First-principles data

tetragonal germanium disulfide (I-42d, No. 122), (110)-oriented surface, 9.8 Å thick | GGA-PBE | ionization energy 6.62 eV
rutile (titanium dioxide), (110)-oriented surface, 9.6 Å thick | DFT-LDA | ionization energy 7.72 eV [experiment: ionisation energy 8.2 eV ((110) face)]
ordered GeS0.5Se0.5, sheet | r²SCAN | ionization energy 4.47 eV
Sb4Se3Te3 (Pm), sheet, 2 layers | HSE06@PBE (remark: doubtful) | ionization energy 5.25 eV